Calculated properties

Crystal; Symmetry; System; Theory; Remark; Result; experiment
Hf2NbC3; Immm; -; GGA-PBE; -; cell volume per atom 12 Å³/atom; -
Zn5S3Se2; Cm; -; GGA-PBEsol; -; "calculated largest eigenvalue gap in the neighborhood of the Fermi level 1.478 eV; calculated energy separation between the highest filled and lowest empty states 1.478 eV"; -
heazlewoodite (trinickel disulphide); -; -; PET-OMat-S (machine-learned potential); -; cell volume per atom 13 Å³/atom; volume = 13.60 Å³/atom (diffraction)
orthorhombic gold sesquioxide (Au₂O₃); #43; (010) surface, 9.6 Å slab; GGA-PBEsol; -; electron affinity (EA) 6.3 eV; -
triclinic ordered Si₀.₅Ge₀.₃₇₅Sn₀.₁₂₅; #1; gallium atom occupying a tin lattice site, 1 out of 4; LAK; doubtful: it includes the strain energy of another functional's geometry; substitution energy E_sub -0.2 eV; -
monoclinic O₁₄S₂Si₄SnZr₃; #6; -; r²SCAN; -; CBM effective mass 0.84 m_0; -
ZrTiSi2; -; (100) film, about 7 Å thick (on the ordered crystal's own axes), with Co for the outermost Ti; RPBE; doubtful: the average over energy may be far from the value at the Fermi level itself, and can even change the other way; mean density of states in a window of roughly ±0.2 eV centred on E_F 0.592 states/eV per atom; -
trigonal Al₃As₂BP₂; #156; neutral aluminum-on-arsenic antisite (next to 1 Al and 3 B), 32-site supercell; r²SCAN+D3(BJ); doubtful: the moment doesn't fit the electron count, so bands are partly filled on this k-mesh; "total spin magnetic moment of the cell 1.592 μ_B; maximum spin magnetic moment on a single atom 0.113 μ_B"; -